Computed values

DFT-PBEsol gives CuAu-I ordered InGaAs2 [P-4m2] a lattice constant a of 4.148 Å, a lattice constant c of 5.903 Å, a density of 5.468 g/cm³, a mean distance to the nearest neighbour of 2.513 Å and a mean distance from In to its 4 nearest neighbours of 2.615 Å. DFT (r2SCAN) predicts that a sheet of YCl has a density of states within about 0.2 eV of the Fermi level of 1.613 states/eV per atom. DFT (r2SCAN) gives Bi2CaMg2 [P-3m1] (remark: doubtful) a mean electron mass of 0.30 electron masses. PET-OMAD-S (machine-learned potential) predicts that zinc-blende GaN [F-43m] has a volume of 11.4 Å³ per atom. Measurements on GaN (P63mc) find a volume of 11.52 Å³/atom (diffraction). MACE-MPA-0+D3(BJ) (machine-learned potential) gives CsHfLaO6Zr [Amm2] (2/2 superlattice) a volume of 14.6 Å³ per atom. PET-MAD-S 1.6 (machine-learned potential) gives NTiZr [Pmn21] an energy of formation of -1.40 eV per atom. PW91 predicts that Al4CoCu2Ni [P4/mmm] (1/1 superlattice) has a density of states within about 0.4 eV of the Fermi level of 0.313 states/eV per atom, a spin polarisation near the Fermi level of -1.27 % and a largest spin moment on one atom of 0.494 μB. WC predicts that AsBa2Br2P [P1] (1/1 superlattice) (remark: doubtful: it includes the strain energy of another functional's geometry) has an energy of formation of -1.14 eV per atom. DFT-PBEsol predicts that ordered In0.75Al0.25P [Cm] has a computed band gap of 1.07 eV. In the lab, In0.75Al0.25P (alloy, P63mc) shows a band gap of 2.05 eV (nanostructure, 300 K, cathodoluminescence). r2SCAN+D3(BJ) gives an atomically thin sheet of stannic oxide (SnO2) an ionization potential of 8.80 eV. DFT-PBEsol gives AlGaN2 [P3m1] (3 + 3 superlattice) a mean electronic relative permittivity of 5.140, a long-wavelength refractive index (mean over directions) of 2.267 and a birefringence (extraordinary less ordinary index) of 0.036. When Al0.5Ga0.5N (alloy, P63mc) is measured, the electronic permittivity is 4.4 (film, in the basal plane, infrared ellipsometry). BLYP predicts that CuIr [P4/mmm] (1 + 1 superlattice) (remark: doubtful: it includes the strain energy of another functional's geometry) has an energy of formation of 0.25 eV per atom.